r²SCAN predicts that CsCl-type cesium bromide has a unit-cell parameter a of 4.322 Å. When it is measured, a = 4.29 Å (cubic CsCl type, quoted experimental value).

PBE+D3 gives jamesonite (FePb4Sb6S14) (remark: D3 may have made this false) a formation energy from the elements of -0.4 eV per atom.

HSEsol gives Fe2GeO4 (iron orthogermanate) (Fd-3m) a calculated smallest direct gap of 2.05 eV. In experiments on it, the optical gap is 2.3 eV (spinel, single crystal, approximate, optical absorption edge).

OFR2 predicts that Ni2ZrSn (Fm-3m) has a unit-cell parameter a of 6.249 Å. Experimentally, it has a = 6.266 Å (diffraction).